crystal & symmetry & case & measured & theory & remark & result \\
\hline
LaY & P6$_3$/mmc & (10-10) slab, 9.6 Å film & - & r2SCAN & - & D(E) averaged from about 0.2 eV below to about 0.2 eV above E$_F$ 1.794 states/eV per atom \\
L21 VMn$_2$Al & - & - & ordered moment = 1.5 μB (for Mn, give or take 0.3, by neutron diffraction) & PBE & doubtful & D(E) averaged from about 0.2 eV below to about 0.2 eV above E$_F$ 0.730 states/eV per atom; Fermi-surface average of v$_F$ 2.105 10⁵ m/s; spin polarization P close to the Fermi level -96.02 %; largest on-site spin moment 1.421 μ_B \\
CoPt & - & film, in (11-20) orientation,, about 8 Å thick ({110} on the underlying cubic axes) & - & vdW-DF-cx & - & D(E) averaged from about 0.2 eV below to about 0.2 eV above E$_F$ 1.267 states/eV per atom; spin polarization P close to the Fermi level -64.47 %; largest on-site spin moment 1.983 μ_B \\
Cu$_2$Zn & I4/mmm & (100) slab, 3.9 Å film & - & PBE & - & D(E) averaged from about 0.2 eV below to about 0.2 eV above E$_F$ 0.358 states/eV per atom \\